{"formula": "SrCaRu2O6", "sg": "I-42m", "case": "+0.5% biaxial strain in the (001) plane", "xc": "SevenNet-l3i5 (machine-learned potential)", "atomic volume [Å³ per atom]": 12.2}
{"formula": "GeBiSb3Te7", "sg": "P3m1, trigonal", "case": "-1.2% biaxial strain in the (0001) plane", "xc": "rev-vdW-DF2", "atomic volume [Å³ per atom]": 31.7}
{"formula": "ordered Sn0.5Si0.125Ge0.375", "sg": "Pm, monoclinic", "xc": "DFT (PBEsol)", "atomic volume [Å³ per atom]": 28.1}
{"formula": "β-Ti", "xc": "DFT (PBE)", "atomic volume [Å³ per atom]": 17.2, "measured": "volume = 17.68 Å³/atom (298 K, diffraction)"}